Within DFT-PBEsol, S$_{8}$Sn$_{3}$Ti in R$\bar{3}$m, no. 166 ((0001) biaxial strain, ε = +2.25%) is found to have a cell volume per atom of 23.0 Å^3/atom.
Within AM05, AlN$_{2}$Y in P4/mmm, no. 123 is found to have an electron band mass of 0.09 m0.
4H-CSi (P63mc starting geometry (form 2)) was studied in MEAM (force field), where its cell volume per atom equals 10.4 Å^3/atom. Measurements on CSi (R3m) find a volume of 10.33 Å³/atom (diffraction).
IrMo$_{2}$O$_{8}$Ru in Cmmm, no. 65 was studied in SevenNet-0 (machine-learned potential) (remark: doubtful: it relaxed to a cell whose proportions differ from the given one's by over 8%), where its cell volume per atom equals 11.5 Å^3/atom.
Within PET-MAD-S 1.6 (machine-learned potential), ordered Sn$_{0.125}$Si$_{0.875}$ in I$\bar{4}$2m, no. 121 is found to have a cell volume per atom of 21.7 Å^3/atom.
AgCo in R$\bar{3}$m, no. 166 (antiferromagnetic order between adjacent (11$\bar{2}$0) planes) was studied in DFT-PBEsol, where its theoretical density equals 10.17 g cm⁻³ and its mean nearest-neighbour distance equals 2.616 Å.
B2 PdAl in Pm-3m (at 5 GPa) was studied in PET-OMAD-S (machine-learned potential) (remark: without LO-TO splitting), where its highest phonon wavenumber at q = 0 (without LO–TO splitting) equals 256 cm^-1.
Within DFT-PBEsol, GeSi3 in P3m1 is found to have a theoretical direct gap E$_{g}$,dir of 0.676 eV.
Within DFT-PBE, cubic SrHfO3 in Pm-3m is found to have a cell volume per atom of 14.2 Å^3/atom.
Within r²SCAN+SOC, GeSiW in I4mm, no. 107 (under an applied pressure of 12 GPa) is found to have a D(E) averaged from about 0.2 eV below to about 0.2 eV above E$_{F}$ of 0.085 states/eV per atom.
GeO$_{8}$Si$_{2}$Zr in Pm, no. 6 was studied in PET-OMAD-S (machine-learned potential), where its Voigt–Reuss–Hill shear modulus equals 144.5 GPa and its E$_{VRH}$ equals 362.4 GPa.
Ta7NbC8 in C2/m (-1% biaxial strain in the (001) plane) was studied in DFT-PBE, where its a equals 20.57 Å, its unit-cell parameter b equals 3.131 Å, its lattice parameter c equals 5.519 Å, its theoretical density equals 13.65 g cm⁻³, its mean nearest-neighbour distance equals 2.222 Å and its minimum first-shell coordination distance d$_{min}$ of Nb equals 2.237 Å.
Within DFT-PBEsol, In4B4As3Bi5 in Pmm2 (on the lattice of In4B4As3Sb5) is found to have a D(E) averaged from about 0.4 eV below to about 0.4 eV above E$_{F}$ of 0.261 states/eV per atom.
Within revPBE+D3(BJ), MgSn3Zn2O6 in Pm (-1.5% biaxial strain in the (001) plane) is found to have a theoretical direct gap E$_{g}$,dir of 1.356 eV.
Within DFT-PBEsol, a 2D slab of P$_{2}$SeTe$_{2}$ is found to have a VBM depth below vacuum of 4.49 eV.
wurtzite MgTe in P63mc (-3% biaxial strain in the (0001) plane) was studied in DFT-PBE, where its cell volume per atom equals 33.2 Å^3/atom. Measurements on unstrained MgTe (P63mc) find a volume of 33.00 Å³/atom (diffraction).